First-principles data

r²SCAN+U fit to orders, Monte Carlo gives ilmenite-type NiMnO₃ a T_C from J_ij fitted to energies of spin configurations of 242 K. As measured, NiMnO3 (R-3) has a Curie temperature of 437 K.
r2SCAN meta-GGA gives CrPt3 (P63/mmc) a shear modulus G of 65 GPa and an elastic modulus of 178 GPa.
r²SCAN+rVV10 gives orthorhombic Cs₂Mn₇Sb₄Te₂ (Cmm2, No. 35) a calculated bandgap energy of 0.5 eV.
DFT (PBE) gives ThCr2Si2-type LaIr₂Si₂ an atomic volume of 18 Å^3/atom. When LaIr2Si2 (I4/mmm) is measured, the volume is 17.18 Å³/atom (diffraction).
HSE06 hybrid DFT gives La(CN2)F (Cmcm) a magnetic moment per atom of 0.0 Bohr magnetons per atom.
r2SCAN meta-GGA predicts that orthorhombic Lu₄Sc₂Ru₂Al (Immm, No. 71) has a theoretical density of 8.37 g/cm3, a formation energy ΔE_cp relative to the most competing phases of 61 meV/atom, a cohesive energy of 5.00 eV/atom and a D(E_F) of 0.57 per eV per atom.
r2SCAN meta-GGA predicts that MgMn2P2 (I4/mmm) has a formation energy from the elements of -0.5 eV/atom.
r2SCAN meta-GGA gives tetragonal YNi₂Sn₂ (P4/nmm, No. 129) a formation energy from the elements of -0.5 eV/atom.
r2SCAN meta-GGA predicts that Lu3Ni2CuAl3 (P-62m) has an atomic volume of 17 Å^3/atom.
r2SCAN meta-GGA gives cubic LuNi₄BeSb (F4̄3m, No. 216) a theoretical density of 8.43 g/cm3, a cohesive energy of 3.96 eV/atom and a D(E_F) of 0.898 per eV per atom.
r2SCAN meta-GGA predicts that bowieite (Rh₂S₃) has a magnetic moment per atom of 0.0 Bohr magnetons per atom.
r²SCAN+rVV10 gives orthorhombic AgBaLaTe₃ (Cmcm, No. 63) a theoretical density of 6.21 g/cm3, a formation energy ΔE_cp relative to the most competing phases of -36 meV/atom and a cohesive energy of 4.42 eV/atom.
r²SCAN+U gives monoclinic AgCoF₃ (C2/m, No. 12) (remark: the magnetic order is undecided) a magnetic moment per atom of 0.6 Bohr magnetons per atom.
r²SCAN+rVV10 gives monoclinic LiCu₃Se₃ (C2/m, No. 12) an atomic volume of 19 Å^3/atom.
r²SCAN+rVV10 predicts that monoclinic Ra₃(O₂)F₄ (P2₁/c, No. 14) has a calculated bandgap energy of 3.3 eV.
r2SCAN meta-GGA gives tetragonal Ru₂Si (I4/mmm, No. 139) an atomic volume of 13 Å^3/atom.